First-principles data

Mg₂HgTe₃ (#9)
functional: PET-OMAD-S (machine-learned potential)
formation energy: -0.58 eV per atom

NaAgPbSnCl₆ (#146)
functional: GGA-PBEsol
electron effective mass: 0.97 electron masses

CaAuMnSi₂ (#119)
functional: optB88-vdW
formation energy: -0.41 eV per atom

ordered Sr₀.₅Ca₀.₅CO₃ (#148)
functional: HSE
calculated band gap: 6.88 eV

Ba2SiS4 (P21/m)
functional: rev-vdW-DF2
remark: doubtful
hole mass (harmonic mean over directions): 0.787 m_e

Sc₃As₂ (#166)
functional: r²SCAN
density of states within about 0.2 eV of the Fermi level: 0.798 states/eV per atom

Ba₂Nb₂O₇ (#12)
functional: PET-OMAD-S (machine-learned potential)
remark: without LO-TO splitting
highest zone-center phonon: 870 cm⁻¹

Tl3TeBr (C2/m)
functional: r2SCAN+rVV10
hole mass (harmonic mean over directions): 0.973 m_e

CaTiO3 (R-3)
functional: r²SCAN
lowest optical phonon at the zone centre (negative if imaginary): 190.0 cm⁻¹
mean electronic relative permittivity: 4.357
long-wavelength refractive index (mean over directions): 2.087
birefringence (extraordinary less ordinary index): -0.225
experimental value: CaTiO3 (perovskite, Pnma): electronic permittivity 6.3, refractive index 2.38 (at 589 nm, single value), size of the birefringence 0.017 (at 589 nm)

Lu2Pt2Al (Immm)
functional: optB88-vdW
remark: doubtful: it includes the strain energy of another functional's geometry
formation energy: -1.18 eV per atom

Pd₂CuAl (#139)
functional: LDA
calculated band gap: 0.00 eV

Ga4AlBP6 (P3m1)
functional: optB88-vdW
remark: doubtful: the cell isn't fully relaxed
volume: 19.5 Å³ per atom

Pb4Cd2S3Se3 (C2/m), +2.25% uniaxial strain along [010]
functional: M06-HF
calculated band gap: 5.57 eV

W₂InSi₃ (#99)
functional: GGA-PBEsol
resistivity times mean free path, ρλ (in the basal plane): 14.72 10⁻¹⁶ Ω m²
resistivity times mean free path, ρλ (along c): 271.3 10⁻¹⁶ Ω m²
Poisson's ratio (Hill average): 0.220
longitudinal speed of sound in a polycrystal: 5.767 km/s
transverse speed of sound in a polycrystal: 3.454 km/s
elastic Debye temperature: 462.1 K

Ca₂CuB (#160)
functional: r²SCAN
volume: 23.1 Å³ per atom

LiHg₂AlSe₄ (#82)
functional: GGA-PBEsol
remark: doubtful
mean electronic relative permittivity: 7.962
long-wavelength refractive index (mean over directions): 2.822

MgZn₄Al₂ (#12)
functional: GGA-PBEsol
remark: without LO-TO splitting
highest zone-center phonon: 449 cm⁻¹

ZrZn₅ (#10)
functional: PET-OMAD-S (machine-learned potential)
volume: 15.3 Å³ per atom

CdInSbSe (#160)
functional: GGA-PBEsol
volume: 31.4 Å³ per atom

ordered Ga₀.₅Al₀.₅N (#123)
functional: GGA-PBEsol
lowest optical phonon at the zone centre (negative if imaginary): 223.4 cm⁻¹
mean electronic relative permittivity: 6.497
mean lattice thermal conductivity at 300 K: 25.58 W/(m K)
lattice thermal conductivity across the c axis at 300 K: 26.54 W/(m K)
lattice thermal conductivity along the c axis at 300 K: 23.66 W/(m K)
mean lattice thermal conductivity at 300 K with a single isotope of each element: 25.73 W/(m K)
experimental value: Ga0.5Al0.5N (alloy, P63mc): electronic permittivity 4.4 (film, in the basal plane, infrared ellipsometry)

β′-MoO₃
functional: r²SCAN
remark: without LO-TO splitting
highest zone-center phonon: 1029 cm⁻¹
experimental value: MoO3 (Pnma): highest zone-centre phonon 996 cm⁻¹ (298 K, b_u Mo-O stretch, infrared)

TaPtSi (#62)
functional: GGA-PBEsol
elastic Debye temperature: 320.4 K
experimental value: Debye temperature 318 K (polycrystal, calorimetric, low-temperature specific heat)

AgCdI₃ (#12)
functional: PET-OMAD-S (machine-learned potential)
shear modulus (Hill average): 5.44 GPa
Young's modulus (Hill average): 14.47 GPa
highest zone-centre vibration of the computed cell: 151.2 cm⁻¹
Poisson's ratio (Hill average): 0.329
longitudinal speed of sound in a polycrystal: 1.920 km/s
transverse speed of sound in a polycrystal: 0.969 km/s

ordered K₀.₂₅Na₀.₂₅Li₀.₅BeP (#12)
functional: r²SCAN
volume: 16.5 Å³ per atom